| Crystal | Space group | System | Theory | Remark | Volume [Å³ per atom] | expt. |
|---|---|---|---|---|---|---|
| TaMo2 | Fmmm | - | PBEsol | - | 16.0 | - |
| Cd2SSe | P-4m2 | - | PET-MAD-S 1.6 (machine-learned potential) | - | 27.0 | - |
| α-FeSO₄ | - | - | MACE-MPA-0 (machine-learned potential) | - | 12.3 | FeSO4 (Pnma): volume 11.81 Å³/atom (293 K, diffraction) |
| WGe₂ | I4/mmm | - | PBE | - | 15.4 | - |
| FePt2Cu | P4/mmm | - | PBE | not the ground state | 14.0 | - |
| WMoS₂Te₂ | P3m1 | - | LDA | - | 20.1 | - |
| InGaSbBi | R3m | SL with (m, n) = (4, 4) | PBEsol | - | 33.3 | - |
| β-Mg₂Si | - | - | PBEsol | - | 21.1 | volume 21.34 Å³/atom (diffraction) |